{"compound": "cubic SrRuO3", "space_group": "Pm-3m", "method": "DFT (PBEsol)", "remark": "doubtful", "polycrystalline longitudinal elastic wave velocity vl [km s⁻¹]": 6.626, "speed of sound (shear waves, polycrystal) [km s⁻¹]": 3.507, "elastic Debye temperature θD [K]": 510.8, "lab value": "SrRuO3 (Pnma): longitudinal speed of sound = 6.31 km/s (at 97% of the theoretical density, at room temperature, by ultrasonic pulse-echo, on a sintered polycrystal), transverse speed of sound = 3.083 km/s (polycrystal, 295 K, experimental column of Table IV), Debye temperature = 413 K (polycrystal, calorimetric, T^3 term of the low-temperature specific heat)"}